Compound	Symmetry	Case	Functional	Remark	Result	experiment
tetragonal CaAg$_3$Ga	I4mm	at the lattice parameters of SrAg$_3$Ga	hybrid DFT (HSE06)	-	DOS near E$_F$ (about ±0.2 eV) 0.393 states/eV per atom	-
monoclinic AuIn	C2/m	-	DFT (PBEsol)	-	mean Au-site bond distance (CN = 10) 3.143 Å	-
monoclinic Ba$_2$LaZrO$_6$	C2/m	under uniaxial strain of -1.6% in the [010] direction	hybrid DFT (HSE06)	-	DOS near E$_F$ (about ±0.2 eV) 0.813 states/eV per atom; strain-induced change in total energy 1.689 meV atom⁻¹; uniaxial tensile stress (negative in compression) -2.125 GPa	-
tetragonal TaTiNb$_4$Si$_4$	P4/m	under biaxial strain of -0.5% in the (001) plane	DFT (PBEsol)	-	average volume per atom 15 Å^3/atom	-
tetragonal ordered Ti$_2$Sn$_{0.5}$Ge$_{0.5}$AsTe$_2$	I$\bar{4}$2m	at 1.5 GPa	BEEF-vdW	-	average volume per atom 21 Å^3/atom	-
orthorhombic Ta$_2$NbAsP$_2$	Amm2	under uniaxial strain of -3% in the [001] direction	rev-vdW-DF2	-	DOS near E$_F$ (about ±0.2 eV) 0.150 states/eV per atom; strain-induced change in total energy 9.676 meV atom⁻¹; uniaxial tensile stress (negative in compression) -6.250 GPa	-
orthorhombic Na$_2$ZnSiS$_2$Se$_2$	Fmm2	-	hybrid DFT (HSE06)	-	calculated bandgap 2.1 eV	-
SiS2	P3221	at 1.5 GPa	DFT (r2SCAN)	without LO-TO splitting	top zone-centre optical mode 553 1/cm	SiS2 (bulk chain structure of edge-sharing tetrahedra, Ibam) at ambient pressure: highest zone-centre phonon = 630 cm⁻¹ (Raman)
tetragonal GaAsO$_4$	I$\bar{4}$	-	PET-OMat-S (machine-learned potential)	without LO-TO splitting	top zone-centre optical mode 859 1/cm	-
tetragonal Ga$_4$SnSb$_2$Se	I$\bar{4}$2m	-	DFT (r2SCAN)	-	average volume per atom 28 Å^3/atom	-
In2TiAlSb2P2	P1	-	DFT (PBEsol)	-	average volume per atom 27 Å^3/atom	-
cubic TiNbMoIr	F$\bar{4}$3m	-	DFT (r2SCAN)	without LO-TO splitting	top zone-centre optical mode 252 1/cm	-
tetragonal ordered Cs$_{0.5}$Rb$_{0.5}$K$_2$TeH	I4/mmm	-	DFT (PBEsol)	-	ΔE$_f$ -0.7 eV per atom	-
tetragonal ordered Sn$_{0.875}$Ge$_{0.125}$	I$\bar{4}$2m	-	hybrid DFT (HSE06)	-	average volume per atom 26 Å^3/atom	-
CsO4I	I41/amd	-	DFT (PBEsol)	-	ΔE$_f$ -0.8 eV per atom	-
Sn2SSe3	P-3m1	-	hybrid DFT (HSE06)	-	calculated bandgap 1.4 eV	-
cubic GaTaO$_4$	F$\bar{4}$3m	-	r²SCAN+D3(BJ)	without LO-TO splitting	top zone-centre optical mode 1063 1/cm	-
monoclinic PdPt	C2/m	-	vdW-DF-C09	-	average volume per atom 15 Å^3/atom	-
Ti4C3O	Cmmm	-	hybrid DFT (HSE06)	-	calculated bandgap 0.0 eV	-
orthorhombic PtNO$_2$F$_6$	Cmmm	at 1 GPa	r²SCAN+D3(BJ)	-	minimum optical phonon frequency ω$_{min}$ at the Γ point (imaginary modes negative) -292.8 1/cm	-
orthorhombic ordered Sc$_{0.5}$In$_{0.5}$ZrN$_2$	Cmmm	-	DFT (LDA)	-	DOS near E$_F$ (about ±0.2 eV) 0.244 states/eV per atom	-
orthorhombic ScHf$_2$N$_3$	Immm	-	DFT (PBEsol)	-	minimum optical phonon frequency ω$_{min}$ at the Γ point (imaginary modes negative) 139.1 1/cm; electron-phonon interaction constant lambda 0.478; electron mean free path λ (300 K) 9.057 nm	-
cubic NaRa$_2$O$_6$Br	Fm$\bar{3}$m	under biaxial strain of -1.5% in the (001) plane	optB88-vdW	-	minimum optical phonon frequency ω$_{min}$ at the Γ point (imaginary modes negative) 92.34 1/cm	-
Cu2ZrP2	P-3m1	+4.5% uniaxial strain along [0001]	DFT (LDA)	-	minimum optical phonon frequency ω$_{min}$ at the Γ point (imaginary modes negative) 112.8 1/cm	-
tetragonal SnPbTi$_2$O$_6$	I4mm	-	DFT (r2SCAN)	-	density ρ 6.470 g/cm³; nearest-neighbor distance averaged over all atoms 1.970 Å; a-axis length 5.416 Å; cell length c 9.059 Å; mean bond length at the Pb site for 8-fold coordination 2.651 Å; mean bond length at the Sn site for 8-fold coordination 2.592 Å	-
orthorhombic BaSr$_3$AsGe$_3$	Pmm2	-	PET-MAD-S 1.6 (machine-learned potential)	-	average volume per atom 30 Å^3/atom	-
rhombohedral NiAu$_5$Sn$_6$	R$\bar{3}$	-	DFT (PBEsol)	doubtful	ΔH$_{mix}$ relative to AuSn (P63/mmc) and NiSn (P63/mmc) 13.60 meV atom⁻¹	-
In2Sc3P2N3	C2/m	-	DFT (r2SCAN)	-	ΔE$_f$ -0.9 eV per atom	-
orthorhombic CsTe	Pbam	-	OFR2	-	calculated bandgap 1.2 eV	-
rhombohedral Ga$_3$Al$_2$N$_2$As$_3$	R3m	-	DFT (PBEsol)	-	average volume per atom 18 Å^3/atom	-
trigonal Mo$_4$V$_2$C$_3$	P31m	-	hybrid DFT (HSE06)	-	bulk modulus B$_0$ 288 GPa	-
monoclinic CaH$_4$O$_2$Br$_2$	C2/m	-	hybrid DFT (HSE06)	-	calculated minimum vertical band gap 6.072 eV	-